With r²SCAN, we obtain for YCo2Si2 in I4/mmm, No. 139 (under an applied pressure of 5 GPa) a volume of 14.0 Å³/atom.
Calculations on Ge in C2/m with Tersoff (force field) yield a volume of 24.8 Å³/atom. Experiment gives Ge (Fd-3m) a volume of 22.64 Å³/atom (298 K, diffraction).